Simulation summary

formula  symmetry  case  method  average volume per atom [Å3/atom]  expt.
In$_2$Sn$_2$BiSb  P$\bar{4}$m2, No. 115  -  SOGGA  31.3  -
sphalerite (ZnS)  -  -  DFT-PBEsol  19.2  volume 19.09 Å³/atom (diffraction)
PdPtNi2Te8  C2/m  -  vdW-DF3-opt1  23.4  -
CuBC$_4$N$_4$  P$\bar{4}$3m, No. 215  ε$_{biax}$ = -2.4% in the (111) plane  N12  15.3  -